DFT results

tetragonal TiNbCo$_{6}$ (P4/mmm, No. 123) by SevenNet-0 (machine-learned potential) -> elastic constant C44 90.47 GPa, Poisson's ratio (Hill average) 0.363, longitudinal speed of sound in a polycrystal 5.599 km/s, transverse speed of sound in a polycrystal 2.595 km/s, elastic Debye temperature 381.6 K
tetragonal TiNbCN (P4mm, No. 99) by MACE-MPA-0 (machine-learned potential) -> elastic constant C44 121.9 GPa, Poisson's ratio (Hill average) 0.274, longitudinal speed of sound in a polycrystal 8.648 km/s, transverse speed of sound in a polycrystal 4.826 km/s, elastic Debye temperature 729.2 K; vs measured: TiNbCN (alloy, Fm-3m): Poisson's ratio 0.22 (sound velocity)
tetragonal TaPd$_{2}$In (P4/mmm, No. 123) by MACE-MPA-0 (machine-learned potential) -> elastic constant C44 62.70 GPa, Poisson's ratio (Hill average) 0.346, longitudinal speed of sound in a polycrystal 4.101 km/s, transverse speed of sound in a polycrystal 1.991 km/s, elastic Debye temperature 257.7 K
Zn2Hg2SeTe3 (P3m1) by MACE-MPA-0 (machine-learned potential) -> elastic constant C44 14.37 GPa, Poisson's ratio (Hill average) 0.324, longitudinal speed of sound in a polycrystal 3.111 km/s, transverse speed of sound in a polycrystal 1.588 km/s, elastic Debye temperature 167.1 K
trigonal LaAuCdSb$_{2}$ (P3m1, No. 156) by DFT (PBEsol) -> elastic constant C44 15.50 GPa, Poisson's ratio (Hill average) 0.317, longitudinal speed of sound in a polycrystal 3.306 km/s, transverse speed of sound in a polycrystal 1.710 km/s, elastic Debye temperature 185.9 K
tetragonal Co$_{4}$Ni$_{5}$ (I4/mmm, No. 139) by MACE-MPA-0 (machine-learned potential) -> elastic constant C44 146.7 GPa, Poisson's ratio (Hill average) 0.279, longitudinal speed of sound in a polycrystal 6.452 km/s, transverse speed of sound in a polycrystal 3.572 km/s, elastic Debye temperature 533.1 K
tetragonal Rh$_{4}$Co (I4/m, No. 87) by MACE-MPA-0 (machine-learned potential) -> elastic constant C44 172.8 GPa, Poisson's ratio (Hill average) 0.281, longitudinal speed of sound in a polycrystal 6.263 km/s, transverse speed of sound in a polycrystal 3.458 km/s, elastic Debye temperature 479.5 K
CsNaS (R-3m) by PET-OMAD-S (machine-learned potential) -> elastic constant C44 11.12 GPa, Poisson's ratio (Hill average) 0.274, longitudinal speed of sound in a polycrystal 2.642 km/s, transverse speed of sound in a polycrystal 1.475 km/s, elastic Debye temperature 152.0 K
rhombohedral ordered Sn$_{0.5}$Ge$_{0.125}$Si$_{0.375}$ (R3m, No. 160) by SevenNet-l3i5 (machine-learned potential) -> elastic constant C44 13.02 GPa, Poisson's ratio (Hill average) 0.373, Vickers hardness (empirical estimate) 2.429 GPa, longitudinal speed of sound in a polycrystal 4.111 km/s, transverse speed of sound in a polycrystal 1.849 km/s, elastic Debye temperature 204.8 K
rhombohedral NaLuPo$_{2}$ (R$\bar{3}$m, No. 166) by PET-MAD-S 1.6 (machine-learned potential) -> elastic constant C44 16.40 GPa, Poisson's ratio (Hill average) 0.234, longitudinal speed of sound in a polycrystal 2.694 km/s, transverse speed of sound in a polycrystal 1.587 km/s, elastic Debye temperature 164.4 K
rhombohedral ZnCd$_{3}$C$_{4}$N$_{8}$ (R$\bar{3}$m, No. 166) by PET-OMAD-S (machine-learned potential) -> elastic constant C44 11.77 GPa, highest zone-centre vibration of the computed cell 2043 cm⁻¹, energy of mixing from CdCN2 and ZnCN2 in the R-3m structure 9.833 meV/atom, Poisson's ratio (Hill average) 0.382, longitudinal speed of sound in a polycrystal 5.280 km/s, transverse speed of sound in a polycrystal 2.308 km/s
rhombohedral ScAgSeTe (R$\bar{3}$m, No. 166) by PET-OMat-S (machine-learned potential) -> elastic constant C44 26.80 GPa, Poisson's ratio (Hill average) 0.383, longitudinal speed of sound in a polycrystal 3.528 km/s, transverse speed of sound in a polycrystal 1.538 km/s, elastic Debye temperature 176.6 K
rhombohedral Li$_{3}$WO$_{3}$F$_{3}$ (R3, No. 146) by PET-OMat-S+D3(BJ) (machine-learned potential) -> elastic constant C44 23.33 GPa, Poisson's ratio (Hill average) 0.288, longitudinal speed of sound in a polycrystal 4.707 km/s, transverse speed of sound in a polycrystal 2.570 km/s, elastic Debye temperature 390.7 K
Ti3Mo3SnGe (R3) by PET-MAD-S 1.6 (machine-learned potential) -> elastic constant C44 91.43 GPa, Poisson's ratio (Hill average) 0.265, longitudinal speed of sound in a polycrystal 5.795 km/s, transverse speed of sound in a polycrystal 3.278 km/s, elastic Debye temperature 430.9 K
IrPd3In4 (P4/mmm) by MACE-MPA-0 (machine-learned potential) (remark: doubtful: it relaxed to a cell whose proportions differ from the given one's by over 8%) -> elastic constant C44 51.34 GPa, Poisson's ratio (Hill average) 0.407, longitudinal speed of sound in a polycrystal 3.653 km/s, transverse speed of sound in a polycrystal 1.446 km/s, elastic Debye temperature 187.4 K
Ti3Mo2 (I4/mmm) by PET-OMAD-S (machine-learned potential) -> elastic constant C44 0.64 GPa, Poisson's ratio (Hill average) 0.469
Hf4Ga2CN (P-3m1) by PET-MAD-S 1.6 (machine-learned potential) -> elastic constant C44 117.0 GPa, Poisson's ratio (Hill average) 0.200, longitudinal speed of sound in a polycrystal 5.057 km/s, transverse speed of sound in a polycrystal 3.095 km/s, elastic Debye temperature 405.3 K
rhombohedral B$_{2}$NP (R3m, No. 160) by PET-OMat-S (machine-learned potential) -> elastic constant C44 175.3 GPa, Poisson's ratio (Hill average) 0.183, Vickers hardness (empirical estimate) 26.10 GPa, longitudinal speed of sound in a polycrystal 11.88 km/s, transverse speed of sound in a polycrystal 7.397 km/s, elastic Debye temperature 1178 K
PbZrP2O8 (P-3m1) by SevenNet-0 (machine-learned potential) -> elastic constant C44 32.76 GPa, Poisson's ratio (Hill average) 0.399, longitudinal speed of sound in a polycrystal 4.496 km/s, transverse speed of sound in a polycrystal 1.842 km/s, elastic Debye temperature 252.9 K
trigonal Hg$_{6}$SSe$_{2}$Te$_{3}$ (P3m1, No. 156) by DFT (PBEsol) -> elastic constant C44 11.38 GPa, Poisson's ratio (Hill average) 0.369, longitudinal speed of sound in a polycrystal 2.831 km/s, transverse speed of sound in a polycrystal 1.288 km/s, elastic Debye temperature 137.5 K
rhombohedral Hg$_{7}$S$_{2}$Se$_{2}$Te$_{3}$ (R3m, No. 160) by PET-OMat-S (machine-learned potential) -> elastic constant C44 11.99 GPa, Poisson's ratio (Hill average) 0.337, longitudinal speed of sound in a polycrystal 2.760 km/s, transverse speed of sound in a polycrystal 1.370 km/s, elastic Debye temperature 143.8 K
trigonal GeSi$_{10}$C (P3m1, No. 156) by SOGGA -> elastic constant C44 54.03 GPa, Poisson's ratio (Hill average) 0.264, Vickers hardness (empirical estimate) 8.296 GPa, longitudinal speed of sound in a polycrystal 7.910 km/s, transverse speed of sound in a polycrystal 4.477 km/s, elastic Debye temperature 560.9 K
trigonal Hf$_{3}$MoC$_{2}$Si$_{2}$ (P3m1, No. 156) by PET-OMat-S (machine-learned potential) -> elastic constant C44 139.3 GPa, Poisson's ratio (Hill average) 0.252, longitudinal speed of sound in a polycrystal 5.633 km/s, transverse speed of sound in a polycrystal 3.246 km/s, elastic Debye temperature 436.8 K
trigonal Mg$_{2}$SrO$_{3}$ (P$\bar{3}$m1, No. 164) by PET-OMAD-S (machine-learned potential) -> elastic constant C44 82.89 GPa, Poisson's ratio (Hill average) 0.234, longitudinal speed of sound in a polycrystal 7.301 km/s, transverse speed of sound in a polycrystal 4.302 km/s, elastic Debye temperature 626.0 K